Calculated properties

crystal  space group  case  expt.  method  result
HfZrTiSiO<sub>8</sub>  I-4m2  +1% biaxial strain in the (110) plane  -  PBE  a-axis lattice constant 6.738 angstrom; c 6.276 angstrom; D<sub>calc</sub> 5.521 g/cm^3; average distance from each atom to its closest neighbor 1.798 angstrom; d<sub>min</sub>(Si–first shell) 1.654 angstrom; maximum distance from Si to its first-shell neighbors 1.654 angstrom
Sn2Ge2SSe3  Pm  -  -  r2SCAN+rVV10  a-axis lattice constant 4.571 angstrom; cell length b 3.914 angstrom; c 11.16 angstrom; D<sub>calc</sub> 5.421 g/cm^3; average distance from each atom to its closest neighbor 2.581 angstrom; conventional-cell β 90.00 °
GeSi2C2  R3m  -  -  rev-vdW-DF2  a-axis lattice constant 2.911 angstrom; c 53.24 angstrom; D<sub>calc</sub> 3.897 g/cm^3; average distance from each atom to its closest neighbor 1.912 angstrom; d<sub>min</sub>(Si–first shell) 1.817 angstrom; maximum distance from Si to its first-shell neighbors 1.965 angstrom
SiGe2N4  P21/m  at 8 GPa  -  PBEsol  a-axis lattice constant 7.770 angstrom; cell length b 2.989 angstrom; c 7.805 angstrom; D<sub>calc</sub> 4.823 g/cm^3; average distance from each atom to its closest neighbor 1.758 angstrom; d<sub>min</sub>(N–first shell) 1.713 angstrom
ordered Ta<sub>0.5</sub>Nb<sub>0.5</sub>As<sub>0.5</sub>P<sub>0.5</sub>  Imm2  at 7.5 GPa  -  PBE  a-axis lattice constant 3.352 angstrom; cell length b 3.384 angstrom; c 11.41 angstrom; D<sub>calc</sub> 9.744 g/cm^3; average distance from each atom to its closest neighbor 2.534 angstrom
SnSi<sub>11</sub>  Cm  at 4 GPa  -  r²SCAN  a-axis lattice constant 10.69 angstrom; cell length b 3.832 angstrom; c 12.83 angstrom; D<sub>calc</sub> 2.702 g/cm^3; average distance from each atom to its closest neighbor 2.322 angstrom; d<sub>min</sub>(Sn–first shell) 2.490 angstrom
ordered In<sub>0.8</sub>Al<sub>0.2</sub>Sb  Imm2  at 2 GPa  -  PBEsol  a-axis lattice constant 4.513 angstrom; cell length b 22.48 angstrom; c 6.336 angstrom; D<sub>calc</sub> 5.656 g/cm^3; average distance from each atom to its closest neighbor 2.724 angstrom; d<sub>min</sub>(In–first shell) 2.775 angstrom
W<sub>5</sub>Co<sub>3</sub>Pt<sub>2</sub>  P4/mmm  -  -  PBE  a-axis lattice constant 2.699 angstrom; c 19.38 angstrom; D<sub>calc</sub> 17.48 g/cm^3; average distance from each atom to its closest neighbor 2.642 angstrom; d<sub>min</sub>(Co–first shell) 2.599 angstrom; maximum distance from Co to its first-shell neighbors 2.699 angstrom
H2CoO2  P-3m1  -1% biaxial strain in the (0001) plane  unstrained H2CoO2 (P-3m1): a = 3.173, c = 4.64 Å (powder, X-ray diffraction); unstrained H2CoO2 (β, C6 type, P-3m1): density = 3.81 g/cm³  r2SCAN+rVV10  a-axis lattice constant 3.089 angstrom; c 4.552 angstrom; D<sub>calc</sub> 4.104 g/cm^3; average distance from each atom to its closest neighbor 1.190 angstrom; d<sub>min</sub>(O–first shell) 0.968 angstrom; maximum distance from O to its first-shell neighbors 0.968 angstrom
ordered Hf<sub>0.5</sub>Ti<sub>0.5</sub>O<sub>2</sub>  Cm  -  Hf0.5Ti0.5O2 (Pbcn): density = 7.21 g/cm³  r²SCAN  a-axis lattice constant 12.74 angstrom; cell length b 3.863 angstrom; c 6.746 angstrom; D<sub>calc</sub> 6.080 g/cm^3; average distance from each atom to its closest neighbor 1.908 angstrom; conventional-cell β 107.2 °
HfW<sub>5</sub>N<sub>6</sub>  P-31m  -  -  PBE  a-axis lattice constant 4.990 angstrom; c 5.820 angstrom; D<sub>calc</sub> 15.63 g/cm^3; average distance from each atom to its closest neighbor 2.199 angstrom
PdSeS  P21/c  -  -  rev-vdW-DF2  a-axis lattice constant 5.757 angstrom; cell length b 7.393 angstrom; c 5.686 angstrom; D<sub>calc</sub> 5.968 g/cm^3; average distance from each atom to its closest neighbor 2.301 angstrom; conventional-cell β 90.44 °
AlB2-type HfB2  P6/mmm  at 12 GPa  HfB2 (AlB2 type, P6/mmm) at ambient pressure: density = 11.2 g/cm³ (X-ray density); HfB2 (P6/mmm) at ambient pressure: a = 3.14, c = 3.48 Å (powder)  PBEsol  a-axis lattice constant 3.088 angstrom; c 3.398 angstrom; D<sub>calc</sub> 11.84 g/cm^3; average distance from each atom to its closest neighbor 2.009 angstrom; d<sub>min</sub>(Hf–first shell) 2.463 angstrom; maximum distance from Hf to its first-shell neighbors 2.463 angstrom
GeSi3O8  C2  -  -  r²SCAN  a-axis lattice constant 7.059 angstrom; cell length b 7.051 angstrom; c 6.928 angstrom; D<sub>calc</sub> 2.744 g/cm^3; average distance from each atom to its closest neighbor 1.626 angstrom; conventional-cell β 90.22 °
ordered Sn<sub>1.5</sub>Ge<sub>1.5</sub>As<sub>4</sub>  R-3m  at 2 GPa  -  r²SCAN  a-axis lattice constant 7.879 angstrom; c 18.60 angstrom; D<sub>calc</sub> 5.846 g/cm^3; average distance from each atom to its closest neighbor 2.540 angstrom; d<sub>min</sub>(Ge–first shell) 2.453 angstrom; maximum distance from Ge to its first-shell neighbors 2.607 angstrom
Pd5Hg  P3m1  -0.5% biaxial strain in the (11-20) plane  -  PBE  a-axis lattice constant 2.874 angstrom; c 27.11 angstrom; D<sub>calc</sub> 12.46 g/cm^3; average distance from each atom to its closest neighbor 2.787 angstrom; d<sub>min</sub>(Hg–first shell) 2.870 angstrom; maximum distance from Hg to its first-shell neighbors 2.901 angstrom